Computed values

formula  symmetry  lab value  functional  cell volume per atom [Å3/atom]
Li2BaPaF8  I-4  -  r2SCAN  14
C7H6Cl2O3S  P-1  volume 12.39 Å³/atom (180 K, diffraction)  r2SCAN+rVV10  12
U2O2Se  P-3m1  -  r2SCAN  19
HfZrTiNi4As4  Pm  -  r2SCAN  16
BaMg2Bi2  P-3m1  volume 33.63 Å³/atom (diffraction)  r2SCAN+rVV10  34
CaAgSi  P-6m2  -  r2SCAN  21
CaLaY2S4  P2/m  -  r2SCAN  23
FeAuZn6  P4/mmm  -  r2SCAN  14
BaSrMg6  Amm2  -  r2SCAN  32
RhZn4Ga  C2/c  -  r2SCAN  14
TiCoAl2  Cmcm  -  r2SCAN  14
Y5IrTe4  I4/mmm  -  r2SCAN+rVV10  28
Rb2LiLa(BO3)2  P21/c  volume 15.03 Å³/atom (296 K, diffraction)  r2SCAN  15
Ca2YPaSb4  P2/m  -  r2SCAN+rVV10  31
AgCuBr3  C2/c  -  r2SCAN+U+rVV10  25
LiLaPdSn  F-43m  -  r2SCAN  21
Y5RhTe4  I4/mmm  -  r2SCAN+rVV10  28
LaRhPtGe2  P4/nmm  -  r2SCAN  19
NaCrTi2O6  C2/c  -  r2SCAN+U  12
Rb2Cu3CoF12  P-1  -  r2SCAN+U  15
Dy3Pt2Ga9  Immm  -  r2SCAN  18
La3Pt2Sn4  C2/m  -  r2SCAN  27
Lu3BiSn4O14  R-3m  -  r2SCAN  13
ZnMn2O4  I41/a  ZnMn2O4 (I41/amd): volume 10.80 Å³/atom (diffraction)  r2SCAN+U  11